First-principles data

Calculations on La3Si2 [P4/mbm] (biaxial ε∥ = -0.5%, (110) plane) with PBE yield an average volume per atom of 27.8 A^3/atom.
With PET-OMat-S (machine-learned potential), we obtain for ferroelectric LiNbO3 (biaxial ε∥ = -1.5%, (10-10) plane) an average volume per atom of 10.8 A^3/atom. In experiments on unstrained LiNbO3 (R3c), the volume is 10.62 Å³/atom (diffraction).
With MACE-MPA-0 (machine-learned potential), we obtain for Co2IrPd2Si5 [P4mm] (remark: doubtful: it relaxed to a cell whose proportions differ from the given one's by over 8%) an average volume per atom of 12.5 A^3/atom.
Calculations on H3LuO3 [P6_3] with PBEsol yield an average volume per atom of 8.0 A^3/atom.